Simulation summary

## hexagonal Nb₅Ge₃
r²SCAN results
volume per atom: 17 A^3/atom

## Na₂BeH₄ (Pnma, no. 62)
r²SCAN results
volume per atom: 10 A^3/atom

## Sr₂Cu₃Zn₂ (C2/m, no. 12)
r²SCAN results
volume per atom: 21 A^3/atom

## 3R-LiTiS2 (R-3m)
r²SCAN results
volume per atom: 16 A^3/atom
expt.: LiTiS2 (P-3m1): volume = 16.03 Å³/atom (diffraction)